Simulation summary

TiNb2Sn (space group P42/mmc) by PBEsol+SOC => electronic DOS in a window of about ±0.2 eV centered on the Fermi energy 1.588 states/eV per atom
Pt3In2 (space group P6_3/mmc), -3% uniaxial strain along [1-100], other dimensions held by DFT (PBEsol) => strain-induced change in total energy 16.75 meV per atom, uniaxial stress (tension positive) -10.08 GPa
Mg2Zn3Se2O3 (space group P1) by HSE06 hybrid DFT => conduction-band effective mass 0.20 mₑ
Sc2CrNi9 (space group P4/mmm) by WC => electronic DOS in a window of about ±0.4 eV centered on the Fermi energy 0.847 states/eV per atom, spin polarisation in the vicinity of the Fermi level 32.02 %, largest on-site spin moment 1.190 μ_B
L10 FeNi by N12-SX => net spin moment 1.7 μB per atom; vs experiment: FeNi (alloy, Fm-3m): saturation moment per atom 1.64 μB (magnetic induction)
HfZr4Zn5 (space group P4/mmm), +1.6% uniaxial strain along [100], other dimensions held by DFT (PBEsol) => electronic DOS in a window of about ±0.2 eV centered on the Fermi energy 0.287 states/eV per atom, strain-induced change in total energy 2.140 meV per atom, uniaxial stress (tension positive) 2.340 GPa
Ga6Al2Se5S3 (space group P3m1), at 3 GPa by HSE06+D3 => calculated energy band gap 1.5 eV
Co4Pd3 (space group R-3m) by SevenNet-l3i5 (machine-learned potential) => G_VRH 64.80 GPa, Hill-averaged Young's modulus 170.3 GPa, elastic modulus C11 273.2 GPa, elastic modulus C12 115.3 GPa, elastic modulus C13 87.37 GPa, elastic modulus C33 253.3 GPa
C6H6INO (space group P21), at 1 GPa by HSE06+D3 => calculated energy band gap 4.3 eV
Pb5CdSeTe5 (space group P3m1) by GFN1-xTB (tight binding) => mean atomic volume 29 Å^3/atom
InAsSTe2 (space group Imm2) by DFT (PBEsol) (remark: doubtful) => electronic DOS in a window of about ±0.2 eV centered on the Fermi energy 0.382 states/eV per atom
GePb2C2Sn (space group I-4m2) by HISS => calculated energy band gap 0.0 eV